Simulation summary

- TaCl5 in C2/m: r²SCAN ΔH$_f$ -1.6 eV per atom [experiment: formation enthalpy = -859 kJ/mol (monoclinic, 298 K)]
- defect chalcopyrite zinc selenogallate: HSE06+D3 ΔH$_f$ -0.8 eV per atom
- cerium(III) vanadate (CeVO$_4$) in I4$_1$/amd: revPBE+D3 a-axis lattice constant 7.313 Å, lattice parameter c 6.464 Å [experiment: a = 7.399, c = 6.482 Å (zircon, powder XRD)]
- spinel CoCr2O4 in Fd-3m: PBE0 a-axis lattice constant 8.328 Å [experiment: a = 8.332 Å (spinel, X-ray diffraction)]
- Tl4Ta2S11 in P-1: r²SCANh atomic volume 27 Å³ per atom [experiment: volume = 25.74 Å³/atom (diffraction)]
- chalcopyrite magnesium silicon diphosphide in I$\bar{4}$2d: vdW-DF2 a-axis lattice constant 5.776 Å, lattice parameter c 10.554 Å [experiment: a = 5.721, c = 10.095 Å (diffraction)]
- CsYTe3O8 in R-3: GGA-PBE ΔH$_f$ -1.7 eV per atom
- cubic boron antimonide: r²SCAN energy of cohesion 4.04 eV per atom
- Cr$_3$B$_4$ in Immm: revTPSS net magnetic moment μ 0.0 μ_B/atom
- LaFe4Sb12 in Im-3: r²SCAN0 ΔH$_f$ -0.1 eV per atom
- ZrSnS3 in Pnma: HSE06 atomic volume 25 Å³ per atom [experiment: volume = 23.63 Å³/atom (295 K, diffraction)]
- zinc-blende GaAs in F-43m: r²SCAN+D4 atomic volume 22 Å³ per atom [experiment: volume = 22.59 Å³/atom (diffraction)]